DFT results

Crystal  Space group  System  Method  Remark  Result  experimental value
Rb2LiYI6  Fm-3m  -  r2SCAN  -  electronic part of the relative permittivity at the r²SCAN level 3.48  -
(101) Nb₃Sb₂Te₅ surface  No. 136  -  r2SCAN  may be polar  specific surface energy 0.85 J/m2  -
Sc₄SnTe₃  No. 139  -  r2SCAN+rVV10  85% if the elements aren't told apart  percentage area of the main crystallographic form in the equilibrium habit 56 %  -
Mn12Ge5  I4/m  (141) surface, slab: large  r2SCAN  -  E_ads(H) from r2SCAN -0.73 eV; E_ads(N) from r2SCAN -0.86 eV; E_ads(H) − E_ads(N) (r2SCAN) 0.129 eV  -
rock-salt nickel(II) oxide  -  -  r2SCAN+rVV10  -  ΔE_f -1.21 eV/atom  formation enthalpy = -244.35 kJ/mol, or -1.2663 eV/atom (298 K)
CuCd₂GaS₄  No. 31  -  r2SCAN  -  density ρ 4.64 g/cm3; energy relative to the most stable decomposition products 19 meV atom⁻¹; cohesive energy 3.32 eV/atom  -
(112̄0) R-phase bismuth ferrite surface  -  on: cation  r2SCAN+U  with the H2O split  energy change upon H₂O adsorption on a metal or metalloid ion -1.58 eV; relative energy of adsorption ΔE_ad(CO) − ΔE_ad(H₂O) at a surface metal or metalloid ion 1.15 eV  -
UFeZn₂  No. 11  -  r2SCAN, harmonic  -  lowest zone-center optical phonon frequency from r2SCAN (imaginary modes shown as negative) 81 cm^-1; max. phonon frequency at q = 0 (r2SCAN, without NAC) 301 cm^-1; minimum r2SCAN phonon frequency at cell-doubling zone-boundary points (negative if imaginary) 48 cm^-1; r2SCAN most negative phonon frequency (0 if no imaginary modes) 0 cm^-1; highest lattice vibrational frequency from the r2SCAN meta-GGA 316 cm^-1; average phonon frequency (r2SCAN) 159 cm^-1  -
In₆WO₁₂  No. 148  compare: mixture  PBEsol against the same mixture relaxed again  -  formation energy with respect to competing phases (PBEsol) 8 meV atom⁻¹  -
(310) Co₄Rh surface  No. 87  -  r2SCAN  -  work function 4.90 eV  -
(0001) Zr₃TaSe₈ surface  No. 166  -  r2SCAN+D4  -  specific surface energy 0.12 J/m2  -
Sr₉Pb₃O₂  No. 164  -  r2SCAN  -  density ρ 5.51 g/cm3; energy relative to the most stable decomposition products 46 meV atom⁻¹; cohesive energy 3.46 eV/atom  -
Mg₂CdTeSe₂  No. 44  -  r2SCAN+rVV10  -  B_0 47 GPa  -
Zn₃SeS₂  No. 9  start: r²SCAN  G0W0 from r2SCAN  -  smallest direct energy gap from single-shot GW with r²SCAN orbitals and eigenvalues 3.37 eV; G₀W₀/r²SCAN gap difference E_g(direct) − E_g(fundamental) 0.00 eV  -
CaCu₆O₈  No. 225  Liᵢ  r2SCAN  -  Li binding energy (one added atom) 2.25 eV; single-Li insertion potential 2.25 V; lattice volume expansion due to a single lithium interstitial 12.7 Å^3; ΔM_tot of the cell on adding one Li atom 1.03 μB  -
Ti6N5  C2/m  (021) surface  RPA, on RPBE's structures  -  RPA adsorption energy of CO -1.75 eV  -
CaPr₂Ta₂N₆  No. 139  -  r2SCAN  4f moments left out  net magnetic moment μ 0.00 Bohr magnetons per atom  -
Sc₄Rh₃Cu  No. 123  -  r2SCAN  -  net magnetic moment μ 0.00 Bohr magnetons per atom  -
Sc₃OsO  No. 63  -  r2SCAN  -  density ρ 7.07 g/cm3; energy relative to the most stable decomposition products 35 meV atom⁻¹; cohesive energy 6.14 eV/atom; density of states at the Fermi level 0.69 per eV per atom  -
sodium silicide  No. 15  -  r2SCAN+rVV10  -  density ρ 1.82 g/cm3; energy relative to the most stable decomposition products -62 meV atom⁻¹; cohesive energy 3.04 eV/atom  -
tetrathallium mercury hexaiodide  No. 128  -  r2SCAN+rVV10  -  V/N 37.0 Å³ per atom  volume = 37.56 Å³/atom (diffraction)
magnesium molybdate  No. 2  -  HSE06  -  computed minimum direct band gap 4.28 eV; density ρ 4.68 g/cm3  MgMoO4 (C2/m): band gap = 4.97 eV (single crystal, optical absorption edge)
HfSe₂I₂  No. 12  -  the study of doping limits (r2SCAN+rVV10, against HSE06's band edges)  -  upper limit of the Fermi level under n-type doping, measured down from the CBM 0.29 eV; lowest Fermi level attainable by p-type doping, referenced to the VBM -0.12 eV  -
nickel tellurite  No. 62  -  r2SCAN+U, with HSE06's ε∞  -  ε_s 15.6  -
SrReN₃  No. 15  -  r2SCAN  -  elastic shear modulus 32 GPa; E 83 GPa  -
KAlO2  Fd-3m  (110) surface  r2SCAN  perhaps lowered by a distortion  specific surface energy 1.10 J/m2  -
trirutile-type magnesium bismuthate  -  -  r2SCAN  -  elastic shear modulus 70 GPa; E 181 GPa  -
(001) neodymium indate perovskite surface  -  -  r2SCAN  -  specific surface energy 1.34 J/m2  -
NpRu₂Zn  No. 123  -  r2SCAN  -  density ρ 13.17 g/cm3; energy relative to the most stable decomposition products -37 meV atom⁻¹; cohesive energy 4.89 eV/atom; density of states at the Fermi level 0.86 per eV per atom  -
Ta2NbC2  C2/c  -  r2SCAN  -  B_0 255 GPa  -
(111) Ga₂Ti₇O₆ surface  No. 12  -  r2SCAN  -  specific surface energy 1.44 J/m2  -
Ba₈AgTa₇O₁₆N₈  No. 99  -  HSE06  -  computed E_gap 0.00 eV  -